Calculated properties

Within PET-OMAD-S (machine-learned potential), MoNbAs3 (#12) ((100)-plane biaxial strain: -2.4%) is found to have a volume per atom of 17.2 Å^3/atom.
Within GAM, AgRh2CoAl4 (#166) is found to have a volume per atom of 13.8 Å^3/atom.
In experiments on Bi2Se2Te (R-3m), the volume is 29.43 Å³/atom (diffraction). Within rVV10, Bi2Se2Te (#160) is found to have a volume per atom of 31.9 Å^3/atom.
Experiment gives unstrained TiFe2Ga (Fm-3m) a volume of 12.54 Å³/atom (diffraction). Within MACE-MPA-0 (machine-learned potential), Heusler TiFe2Ga ((001)-plane biaxial strain: -1.5%) is found to have a volume per atom of 12.3 Å^3/atom.
ordered Cd0.4Hg0.4Zn0.2Se0.6S0.4 (#8) was studied in Stillinger-Weber (force field), where its volume per atom equals 25.6 Å^3/atom.
Within SevenNet-0 (machine-learned potential), MgGeTl2In2O8 (#8) is found to have a volume per atom of 14.9 Å^3/atom.
Ni2Ga2Se5 (#164) was studied in r2SCAN+rVV10, where its volume per atom equals 20.3 Å^3/atom.
Li2CdSiS2Se2 (Fmm2) was studied in HSE, where its volume per atom equals 22.2 Å^3/atom.
Zr6C (#162) was studied in LDA, where its volume per atom equals 20.0 Å^3/atom.
Within HSE, BaAg2SnSe3Te (#1) ((001)-plane biaxial strain: -3%) is found to have a volume per atom of 29.2 Å^3/atom.
Zr5In2C3 (#166) was studied in PET-OMAD-S (machine-learned potential), where its volume per atom equals 16.9 Å^3/atom.
Nb3Cr2Mo4 (#164) was studied in HSE, where its volume per atom equals 15.2 Å^3/atom.
Within GGA-PBEsol, Mn2Ni5Si (#55) is found to have a volume per atom of 11.0 Å^3/atom.
ordered Zr0.75Ti0.25S2 (#166) (at 4 GPa) was studied in rev-vdW-DF2, where its volume per atom equals 20.3 Å^3/atom.
Within PET-OMAD-S (machine-learned potential), ordered Sr2Mg0.5Zn0.5Sb2 (#8) ((001)-plane biaxial strain: -1.5%) is found to have a volume per atom of 31.7 Å^3/atom.
Measurements on C4H6N4O3S2 (P-1) at ambient pressure find a volume of 10.81 Å³/atom (100 K, diffraction). Within r2SCAN+D3(BJ), C4H6N4O3S2 (#2) (at 2 GPa) is found to have a volume per atom of 9.5 Å^3/atom.
TlAuSe (#129) was studied in optB88-vdW (remark: doubtful: it relaxed to a cell whose proportions differ from the given one's by over 8%), where its volume per atom equals 25.8 Å^3/atom.
When unstrained VPd3 (I4/mmm) is measured, the volume is 14.34 Å³/atom (diffraction). L12 VPd3 ((001)-plane biaxial strain: -1%) was studied in MEAM (force field), where its volume per atom equals 14.4 Å^3/atom.
Within vdW-DF-C09, RbKS5 (#8) is found to have a volume per atom of 27.5 Å^3/atom.
Experiment gives unstrained Au (Fm-3m) a volume of 16.96 Å³/atom (diffraction). Au (#225) ((111)-plane biaxial strain: -0.75%) was studied in PET-OMAD-S (machine-learned potential), where its volume per atom equals 16.9 Å^3/atom.
Within GGA-PBEsol, Cr5Mo2 (I4/mmm) is found to have a volume per atom of 12.4 Å^3/atom.
Within PET-MAD-S 1.6 (machine-learned potential), TiPtSi2 (Pmmm) (-3% uniaxial strain along [010]) (remark: doubtful: it relaxed to a cell whose proportions differ from the given one's by over 8%) is found to have a volume per atom of 13.9 Å^3/atom.
As measured, unstrained Ti2N (P42/mnm) has a volume of 12.37 Å³/atom (diffraction). Within PET-OMAD-S (machine-learned potential), epsilon-Ti2N (P42/mnm) (+2.4% biaxial strain in the (100) plane) is found to have a volume per atom of 12.4 Å^3/atom.
Within rev-vdW-DF2, Ta2WVO8 (#156) (remark: doubtful) is found to have a volume per atom of 11.7 Å^3/atom.